We ran r²SCAN on Heusler TiCo$_2$Sn (space group Fm$\bar{3}$m) and found that its ⟨v$_F$⟩ is 4.513 10⁵ m/s and its maximum local spin moment is 1.204 μB. As measured, TiCo2Sn (Fm-3m) has an ordered moment of 1.03 μB (for Co, Moment per Co).

We ran PBEsol on substitutional gallium ($\mathrm{Ga_{Mg}}$) in face-centered cubic Mg (1/27 substitution) and found that its substitutional energy is -0.31 eV.

When a substitutional zinc impurity at the aluminum site ($\mathrm{Zn_{Al}}$) (site 3 of 5) in WMoAl$_{10}$ (space group P312) (1/30 substitution) is calculated with LDA, the substitutional energy is 0.35 eV.

We ran MACE-MPA-0 (machine-learned potential) on TaNb (space group Pm$\bar{3}$m) and found that its VRH shear modulus G is 20.13 GPa, its E$_{VRH}$ is 58.16 GPa, its mixing energy relative to Nb and Ta in the Im$\bar{3}$m structure is -3.787 meV atom⁻¹, its Poisson's ratio (Voigt–Reuss–Hill average) is 0.444, its longitudinal wave velocity of the polycrystalline aggregate is 4.016 km s⁻¹ and its transverse elastic wave velocity in the polycrystal is 1.272 km s⁻¹.

When Pb substituting for Ti in TiTaMo6 (space group P4/mmm) (1 in 4) is calculated with WC (remark: doubtful: it includes the strain energy of another functional's geometry), the substitutional energy is 3.32 eV.

We ran PBE on a sheet of TaNbS4 (remark: doubtful) and found that its density of states N(E) averaged over approximately E$_F$ ± 0.4 eV is 0.619 states/eV per atom.

We ran WC on GaAlO$_3$(0001) surface (space group R$\bar{3}$) (4.5 Å thick layer) and found that its valence band maximum below the vacuum level is 6.01 eV.

We ran r²SCAN on PdNi$_2$(10$\bar{1}$0) surface (space group P$\bar{3}$m1) (9.1 Å thick layer) and found that its density of states N(E) averaged over approximately E$_F$ ± 0.2 eV is 0.973 states/eV per atom, its spin polarisation in the vicinity of the Fermi level is -65.27 % and its maximum local spin moment is 0.931 μB.

We ran r²SCAN+D3(BJ) on Hf$_3$SSe$_5$ (space group P3m1) and found that its unit cell dimension a is 3.736 Å and its c lattice constant is 18.45 Å.

We ran TPSS on Ni3Si (space group Pm-3m) (remark: doubtful) and found that its density of states N(E) averaged over approximately E$_F$ ± 0.4 eV is 0.532 states/eV per atom.

We ran optB88-vdW on a neutral zinc monovacancy ($\mathrm{V_{Zn}}$) (site 2 of 6) in Zn$_6$S$_5$Se (space group P3m1) (supercell of 36 atoms) (remark: doubtful: the moment doesn't fit the electron count, so bands are partly filled on this k-mesh) and found that its M$_{tot}$ per cell is 0.549 μB and its maximum local spin moment is 0.108 μB.

We ran PBE on PbSiAs2 (space group R3m) (remark: doubtful: it includes the strain energy of another functional's geometry) and found that its enthalpy of formation is 0.10 eV per atom.

We ran PBE on Ba$_4$Hf$_2$ZrPbO$_{12}$ (space group I4/mmm) (remark: doubtful) and found that its hole effective mass m$_h$* harmonically averaged over directions is 1.555 m0.

When MnFeB$_8$(110) surface (space group P2/m) (10.0 Å thick layer) is calculated with PBE (remark: doubtful), the work function φ is 4.96 eV.

We ran rigid-ion Morse (force field) on LiNbO3-type MgSiO$_3$ and found that its compression modulus is 208 GPa. In experiments on MgSiO3 (perovskite (GdFeO3 type), Pnma), the bulk modulus is 246.4 GPa (Hill average).

When B2 CoFe (space group Pm-3m) is calculated with PBE, the cell volume per atom is 11.5 Å³ per atom. When it is measured, the volume is 11.66 Å³/atom (diffraction).

We ran r²SCAN on the (100) surface of Cd3Se2S (space group Imm2) (8.6 Å film) and found that its valence band maximum below the vacuum level is 6.11 eV.

When RhCoAl2 (space group P4/mmm) is calculated with PBE, the magnetic moment per atom is 0.06 μB/atom.

We ran PBE on Y$_2$CN$_3$Br (space group Cmmm) and found that its unit cell dimension a is 9.269 Å, its length of lattice vector b is 13.17 Å and its c lattice constant is 3.747 Å.

We ran PET-OMat-S (machine-learned potential) on TiCrN2 (space group P-6) and found that its cell volume per atom is 9.6 Å³ per atom.

When IrPd$_3$ (space group Pm$\bar{3}$m) is calculated with PBE, the longitudinal wave velocity of the polycrystalline aggregate is 4.782 km s⁻¹, the transverse elastic wave velocity in the polycrystal is 2.441 km s⁻¹ and the Debye characteristic temperature from elastic data is 330.2 K.

When a neutral indium monovacancy ($\mathrm{V_{In}}$) in InGaSeTe (space group R3m) (biaxially strained by +1% in the (0001) plane (ordered-cell indices), supercell of 28 atoms) is calculated with PBE+D3(BJ) (remark: doubtful), the M$_{tot}$ per cell is 0.208 μB and the maximum local spin moment is 0.023 μB.

When orthorhombic MgSiN$_2$(100) surface (space group Pna2$_1$) (5.3 Å thick layer) is calculated with CHGNet 0.3.0+D3(BJ) (machine-learned potential), the surface energy γ is 1.91 J m⁻².

We ran r²SCAN on a (010) film of InI (about 12 Å thick) and found that its valence band maximum below the vacuum level is 4.64 eV.